{"compound": "Ti3Rh", "space_group": "Pm-3n", "method": "MS-PBEl", "density of states within about 0.2 eV of the Fermi energy [states/eV per atom]": 1.420}
{"compound": "Rb2KTlCl4", "space_group": "P2/m", "system": "same cell size and shape as Rb2KTlBr4", "method": "LDA", "static k value": 12.3}
{"compound": "HgAl4As4Se", "space_group": "R3m", "method": "HSE06", "mean atomic volume [Å³/atom]": 24.0}
{"compound": "Sc4InN5", "space_group": "I4/m", "method": "PET-OMat-S (machine-learned potential)", "modulus of rigidity (Hill average) [GPa]": 129.1, "polycrystalline Young's modulus (Hill) [GPa]": 313.7, "elastic stiffness coefficient c11 [GPa]": 341.1, "elastic stiffness coefficient c12 [GPa]": 100.2, "elastic stiffness coefficient c13 [GPa]": 109.1, "elastic stiffness coefficient c33 [GPa]": 331.3}
{"compound": "WVTe4", "space_group": "P-6m2", "method": "revTPSS", "largest atomic spin magnetic moment [μ_B]": 0.980}
{"compound": "C2INO", "space_group": "P-1", "system": "under 4 GPa", "method": "mBJ", "computed minimum direct band gap [eV]": 2.083}
{"compound": "AlBN2", "space_group": "P-4m2", "system": "applied [100]–[001] shear of +2.25%", "method": "HSE06+BSE", "BSE refractive index at 589 nm": 2.220}
{"compound": "AuPd2Sn", "space_group": "P4/mmm", "method": "LDA", "mean atomic volume [Å³/atom]": 16.1}
{"compound": "La2CuAl3", "space_group": "P3m1", "method": "PBEsol+SOC", "density of states within about 0.2 eV of the Fermi energy [states/eV per atom]": 0.728}
{"compound": "Fe6SnGe", "space_group": "P4/mmm", "method": "LDA (VWN)", "density of states within about 0.2 eV of the Fermi energy [states/eV per atom]": 1.037, "spin polarisation near the Fermi level [%]": -57.19, "largest atomic spin magnetic moment [μ_B]": 2.270}
{"compound": "HfTiNbC3", "space_group": "I4mm", "method": "PBEsol", "compression modulus [GPa]": 276}
{"compound": "CdHgZn4Se2Te4", "space_group": "P2", "method": "PBEsol", "formation enthalpy [eV per atom]": -0.30}
{"compound": "AgCd2GaO4", "space_group": "I-42m", "method": "MACE-MPA-0 (machine-learned potential)", "remark": "without LO-TO splitting", "highest phonon wavenumber at q = 0 (without LO–TO splitting) [cm⁻¹]": 588}
{"compound": "Cd4Al3GaAs4O4", "space_group": "P1", "method": "HSE06", "electron effective mass [mₑ]": 0.14}
{"compound": "magnesium antimonate (MgSb2O6)", "space_group": "C2/m", "experimental value": "MgSb2O6 (P42/mnm): volume 10.97 Å³/atom (diffraction)", "method": "PBEsol", "mean atomic volume [Å³/atom]": 12.5}
{"compound": "CsRbKSb", "space_group": "F-43m", "method": "LDA (VWN)", "computed minimum direct band gap [eV]": 0.720}
{"compound": "BaSr3Ga4Si4", "space_group": "P-6m2", "method": "PBEsol", "formation enthalpy [eV per atom]": -0.50}
{"compound": "Li2SrSiS4", "space_group": "I-42m", "method": "PBEsol", "electron effective mass [mₑ]": 0.44}
{"compound": "HfNi2Si2", "space_group": "I4/mmm", "system": "ε_[001] = -1%, uniaxial", "method": "LDA", "computed bandgap energy [eV]": 0.00}
{"compound": "chalcopyrite CuInS2", "space_group": "I-42d", "experimental value": "a = 5.545, c = 11.08 Å (chalcopyrite, 300 K), density 4.75 g/cm³ (chalcopyrite)", "method": "HSE06", "a [Å]": 5.551, "lattice constant c [Å]": 11.19, "density ρ [g/cm^3]": 4.674, "average distance from each atom to its closest neighbor [Å]": 2.378, "shortest center-to-vertex distance in the Cu coordination polyhedron [Å]": 2.345, "maximum first-shell bond length around copper [Å]": 2.345}
{"compound": "HfPdSi", "space_group": "C2/m", "method": "r2SCAN", "formation enthalpy [eV per atom]": -0.90}
{"compound": "NiPt3Al8", "space_group": "Pm-3m", "method": "r2SCAN+rVV10", "computed bandgap energy [eV]": 0.00}
{"compound": "InGaAl2Sb4", "space_group": "P-4m2", "method": "r2SCAN", "harmonic mean of the directional hole effective masses [mₑ]": 0.129}
{"compound": "CaMnSi2O6", "space_group": "R-3", "method": "PET-OMat-S (machine-learned potential)", "elastic stiffness coefficient c44 [GPa]": 30.86, "highest zone-center phonon frequency of the computed cell [cm⁻¹]": 1041, "Poisson's ratio (Hill)": 0.318, "aggregate compressional wave velocity VP [km s⁻¹]": 6.309, "polycrystalline transverse sound velocity [km s⁻¹]": 3.258, "Debye temperature (elastic) [K]": 460.1}